Computed values

formula  space group  system  measured  method  remark  result
Zr3Ni2Si4  C2/m  neutral Zr vacancy (12-fold site), 27-atom cell, from the pure elements  -  rMS-RPBEl  doubtful: it includes the strain energy of another functional's geometry  formation enthalpy 4.2 eV
Ti5Ge3O  P6_3/mcm  Mn-for-Ti substitution (8-fold site), substituted fraction x = 1/20  -  DFT-r2SCAN  -  D(E) averaged from about 0.4 eV below to about 0.4 eV above EF 0.565 states/eV per atom
Ba8ZnGa2  C2/m  -  -  DFT-PBEsol  -  D(E) averaged from about 0.4 eV below to about 0.4 eV above EF 1.018 states/eV per atom
AlGa5Si6P6  Cm  -  -  DFT-r2SCAN  -  formation energy -0.3 eV/atom
Ca2Ag3Ga4Al  P-4m2  neutral Ag vacancy (5-fold site), 30-atom cell, from the pure elements  -  PET-MAD-S 1.6 (machine-learned potential)  -  formation enthalpy 0.7 eV
La3Ir7Cu2  C2/m  neutral missing Ir atom (7-fold site), supercell size: 36 atoms  -  r²SCAN+SOC  -  D(E) averaged from about 0.4 eV below to about 0.4 eV above EF 0.649 states/eV per atom
Zr2Ta2MoC5  Imm2  (0 1 0) surface, 6.8 Å thick film  -  HISS  -  work function φ 3.4 eV
BaSrHfS4  Cmmm  -  -  DFT-HSE06  -  lattice parameter a 6.966 angstrom; cell length b 15.41 angstrom; lattice parameter c 6.967 angstrom; theoretical density 4.724 g/cm3; nearest-neighbor distance averaged over all atoms 2.632 angstrom; average distance from Ba to its 9 nearest neighbors 3.365 angstrom
NdScGe  I4/mmm  (1 0 0) surface, 6.4 Å thick film  -  DFT-PBEsol  -  work function φ 3.2 eV
Hf5S8  R-3m  Se-for-S substitution (3-fold site), substituted fraction x = 1/16  -  r²SCAN-L  -  D(E) averaged from about 0.4 eV below to about 0.4 eV above EF 0.326 states/eV per atom
Al5PAsSb3  R3m  -  -  DFT-HSE06  -  volume 26 Å³ per atom
MnAu2Zn  -  (110) film, about 9 Å thick, with Pd for the outermost Au  -  DFT-r2SCAN  -  magnetization M 1.1 μB per atom
Ti2AgCu3  P3m1  (11-20) surface, 4.0 Å thick film  -  vdW-DF2  -  work function φ 4.3 eV
In6AlP6As  R3m  neutral missing In atom (site 4 of 6), relative to the pure elements, supercell of 42 atoms  -  DFT-r2SCAN  -  formation enthalpy 4.5 eV
Ag5PdAl  P1  -  -  EAM (force field)  -  arithmetic mean of the Voigt and Reuss shear moduli 34.39 GPa; polycrystalline Young's modulus (Hill) 93.33 GPa; highest zone-center phonon frequency of the computed cell 239.2 cm⁻¹; mixing energy relative to Ag6Al and Pd6Al in the R-3 structure 28.23 meV atom⁻¹; polycrystalline Poisson's ratio ν (Hill average) 0.357; polycrystalline P-wave velocity 4.001 km/s
Ni2CuAl4  R-3m  (10-11) surface, 10.4 Å thick film  -  DFT-PBEsol  -  D(E) averaged from about 0.2 eV below to about 0.2 eV above EF 0.467 states/eV per atom
Pt2S2SeTe  P2/m  -  -  optB88-vdW  -  D(E) averaged from about 0.4 eV below to about 0.4 eV above EF 0.237 states/eV per atom
LaAuGa5  P4/mmm  neutral La on the Ga site (12-fold site), relative to the pure elements, supercell of 28 atoms  -  DFT-HSE06  doubtful: it includes the strain energy of another functional's geometry  formation enthalpy -1.7 eV
In4AlAs3Sb2  Cm  (0 1 0) surface, 6.5 Å thick film  -  r²SCAN+D4  doubtful: it includes the strain energy of another functional's geometry  surface energy σ 0.6 J/m²
LaTe2S  Cmcm  -  -  r²SCAN+D3(BJ)  -  calculated energy gap 0.0 eV
RuCuAl2  Fm-3m  (110) surface, 10.5 Å film  -  DFT (LDA)  -  D(E) averaged from about 0.2 eV below to about 0.2 eV above EF 0.418 states/eV per atom
BaFeTeO6  P312  -  -  DFT-HSE06  doubtful: the run may have ended in a false, metastable or unconverged electronic or spin state  magnetization M 0.2 μB per atom
Ba3Ir4In4  I-42m  neutral Ir on the In site, relative to the pure elements, supercell of 33 atoms  -  MS0  doubtful: it includes the strain energy of another functional's geometry  formation enthalpy 1.3 eV
antiperovskite Ba3SnO  Pm-3m  -  a = 5.444 Å (single crystal, 295 K, single-crystal XRD)  DFT-r2SCAN  -  lattice parameter a 5.468 angstrom